Simulation summary

At the revTPSS level, perovskite KCuF3 [I4/mcm] (remark: in its own antiferromagnetic order) shows a net moment of 0.0 μB/atom.
At the PBEsol level, Ni2VGa [Fm-3m] shows a net moment of 0.0 μB/atom.
At the r²SCAN+rVV10 level, CoB (cobalt monoboride) [No. 62] shows a net moment of 0.0 μB/atom.
At the B3LYP level, Eu2Ge2OS6Zn [No. 113] shows a net moment of 1.2 μB/atom.
At the r²SCAN0 level, Ba3Gd2P4S16 [Pbcn] (remark: in its own antiferromagnetic order) shows a net moment of 0.0 μB/atom.
According to PBE+D3, berthierite (FeS4Sb2) has a net moment of 0.0 μB/atom.
According to vdW-DF2, huebnerite manganese tungsten oxide (remark: in its own antiferromagnetic order) has a net moment of 0.0 μB/atom.
At the vdW-DF2 level, spinel nickel(II) chromite [No. 227] shows a net moment of 0.6 μB/atom. Experiment gives it a saturation moment per atom of 0.0471 μB (spinel, 4 K).
At the MS2 level, Co2Si (dicobalt silicide) [No. 62] (remark: in its own antiferromagnetic order) shows a net moment of 0.0 μB/atom.
According to BEEF-vdW, NaFeO2 [Pna21] (remark: in its own antiferromagnetic order) has a net moment of 0.0 μB/atom. In experiments on NaFeO2 (R-3m), the saturation moment per atom is 1.25 μB (in a saturating field, pulsed-field magnetization to 25 T).
According to revTPSS, Tl-2212 (TBCCO-2212) has a net moment of 0.0 μB/atom.
According to PBE+D3, CsMnBr3 (caesium manganese bromide) [No. 194] (remark: in its own antiferromagnetic order) has a net moment of 0.0 μB/atom.
At the BEEF-vdW level, fcc calcium metal shows a net moment of 0.0 μB/atom.
According to r²SCAN+D4, CdEuGeS4 [No. 40] (remark: in its own antiferromagnetic order) has a net moment of 0.0 μB/atom.
At the B3LYP level, cubic iron disulphide shows a net moment of 0.0 μB/atom.
At the PBE0 level, Ba4O10Ru3 [No. 64] (remark: in its own antiferromagnetic order) shows a net moment of 0.0 μB/atom.